Computed values

CdBiO2Br (space group P2_1/m), point defect Cd_{i}⁰, 30-atom host supercell by GGA-PBE => theoretical largest eigenvalue gap in the neighborhood of the Fermi level 1.153 eV, theoretical gap between the highest occupied and lowest unoccupied levels 1.100 eV [measured: CdBiO2Br (alloy, I4/mmm): band gap = 2.76 eV (nanostructure, diffuse reflectance)]
HfTa2C3 (0 1 0) (space group Immm), 6.7-Å-thick slab by GGA-PBEsol => γ_surf 1.8 J m-2
MgAgAs-type ScAuSn, point defect Bi_{Sn}, substituted fraction x = 1/8 by GGA-PBE => theoretical gap between the highest occupied and lowest unoccupied levels 0.000 eV, theoretical largest eigenvalue gap in the neighborhood of the Fermi level 0.213 eV
Cd3SeTe2 (space group C2), point defect Se_{Te}⁰, 24-atom host supercell by GGA-PBE (remark: doubtful: the average over energy may be far from the value at the Fermi level itself, and can even change the other way) => average DOS within approximately ±0.4 eV of the Fermi level 0.014 states/eV per atom
GeScSbS4 (space group F222) by GGA-PBEsol => atomic volume 21 Å^3/atom
CaAu2Cd (1 1 0) (space group Fm-3m), 4.9-Å-thick slab by PET-MAD-S 1.6 (machine-learned potential) => γ_surf 0.7 J m-2
TaMoSe4 (space group P-6m2), point defect Cl_{Se} (next to 3 Ta), substituted fraction x = 1/16 by PBE+D3(BJ) => energy of substitution -1.0 eV
wurtzite cadmium sulfide (10-10) (space group P6_3mc), 10.9-Å-thick slab by PBE+D3 => IP 5.9 eV [measured: CdS (P63mc): ionisation energy = 7.21 eV]
silver indium sulfide (space group P3m1), point defect Si_{In}, substituted fraction x = 1/9 by GGA-PBEsol => average DOS within approximately ±0.4 eV of the Fermi level 0.216 states/eV per atom
tetragonal lead titanate, point defect Ag_{Pb}, 25% Ag doping by GGA-PBE => theoretical largest eigenvalue gap in the neighborhood of the Fermi level 1.927 eV, theoretical gap between the highest occupied and lowest unoccupied levels 0.000 eV
GeSi6 (space group Cm), point defect C_{Ge} (site 2 of 2), substituted fraction x = 1/6 by HSE06@PBE (remark: doubtful: the k-points may have missed a band edge, or a crossing of bands) => theoretical largest eigenvalue gap in the neighborhood of the Fermi level 1.135 eV, theoretical gap between the highest occupied and lowest unoccupied levels 1.135 eV
MgCd3S2Se2 (0 1 0) (space group Cm), 6.3-Å-thick slab by GGA-PBEsol => IP 5.9 eV